## ordered SrHf0.5Ti0.5O3 [No. 87], +3% biaxial strain in the (110) plane, other dimensions held
PBEsol+U results
strain energy Es: 28.98 meV atom⁻¹
average in-plane stress (σxx + σyy)/2 (tensile > 0): 11.19 GPa

## ordered GaTe0.25Se0.25S0.5 [No. 156], +1% biaxial strain in the (0001) plane
DFT-LDA results
strain energy Es: 1.712 meV atom⁻¹
average in-plane stress (σxx + σyy)/2 (tensile > 0): 1.149 GPa

## GeSi2O6 [C222]
PBE0@PBE results
calculated energy band gap: 7.16 eV

## PtCo7Si4 [No. 25]
PET-OMat-S (machine-learned potential) results
mean atomic volume: 11.4 Å3/atom

## MnCo3 [No. 166], -0.5% biaxial strain in the (0001) plane
revPBE results
density of electronic states g(E) within roughly 0.2 eV on either side of the Fermi level: 1.099 states/eV per atom
mean Fermi speed: 2.940 10⁵ m/s
spin polarization P close to the Fermi level: -41.82 %
highest spin magnetic moment among all atomic sites: 2.832 Bohr magnetons
measured: unstrained Co0.75Mn0.25 (alloy, Fm-3m): ordered moment 0.6 μB (for Co, average moment)

## AgNiF4 [No. 65]
DFT-LDA results
E_form: -1.60 eV per atom

## β-Bi2O3
MS2 results
calculated energy band gap: 1.70 eV
measured: band gap 2.58 eV (β, tetragonal)

## BiScO3 [R3m], at 5 GPa
DFT (PBEsol) results
static εr: 19.6

## ordered In0.5Sc0.5N [No. 123]
DFT (PBEsol) results
remark: doubtful
⟨ε∞⟩: 11.08
mean long-wavelength refractive index: 3.328

## hexagonal WC [No. 187], at 12 GPa
r2SCAN meta-GGA results
density of electronic states g(E) within roughly 0.2 eV on either side of the Fermi level: 0.131 states/eV per atom
direction-averaged Drude plasma frequency: 3.355 eV
unscreened plasma energy in the basal plane: 3.376 eV
Drude plasma frequency for light polarized along c: 3.314 eV
orientation-averaged ρλ product: 25.61 10⁻¹⁶ Ω m²
basal-plane ρλ: 24.43 10⁻¹⁶ Ω m²

## LaNbO4 [No. 115]
HSE06@PBE results
calculated minimum direct band gap: 3.933 eV
measured: LaNbO4 (monoclinic fergusonite, C2/c): band gap 4.35 eV (powder, UV-vis diffuse reflectance)

## MoSeTe [No. 187], +5.4% shear strain between [11-20] and [1-100]
GW (G₀W₀@PBE) results
calculated energy band gap: 0.74 eV